We ran hybrid DFT (HSE06) on intermetallic ZrPd [P4/nmm] and found that its K_0 is 132 GPa. As measured, ZrN (Fm-3m) has a bulk modulus of 248 GPa. When rocksalt ZrN is calculated with BEEF-vdW, the K_0 is 244 GPa. We ran PET-OMAD-S (machine-learned potential) on Mg₆SSe₂Te₃ [Pm] and found that its K_0 is 41 GPa. We ran PET-OMat-S+D3(BJ) (machine-learned potential) on calcium lead bromide (Ca₂PbBr₆) [P-31m] and found that its K_0 is 15 GPa. We ran MACE-MPA-0 (machine-learned potential) on intermetallic Hf₅CrMn₆ [Immm] and found that its K_0 is 126 GPa. As measured, SnMg2 (Fm-3m) has a bulk modulus of 41.3 GPa (Voigt average from measured stiffnesses). When antifluorite SnMg₂ [Fm-3m] is calculated with DFT (PBEsol), the K_0 is 44 GPa. When MnCo2Ni [I-4m2] is calculated with SevenNet-l3i5 (machine-learned potential), the K_0 is 189 GPa. When intermetallic LaAuAl [C2/m] is calculated with DFT (r2SCAN), the K_0 is 66 GPa. When Cu3SbTe4 [C2/m] is calculated with PET-MAD-S 1.6 (machine-learned potential), the K_0 is 50 GPa. When calcium tantalum oxide (CaTa₂O₆) [P4/mmm] is calculated with DFT (r2SCAN), the K_0 is 219 GPa. We ran PET-MAD-S 1.6 (machine-learned potential) on magnesium copper gallium selenide (Mg₂CuGaSe₄) [Ama2] and found that its K_0 is 53 GPa. When intermetallic Zr₂Co₂Cu [C2/c] is calculated with EAM (force field) (remark: doubtful: it relaxed to a cell whose proportions differ from the given one's by over 8%), the K_0 is 137 GPa.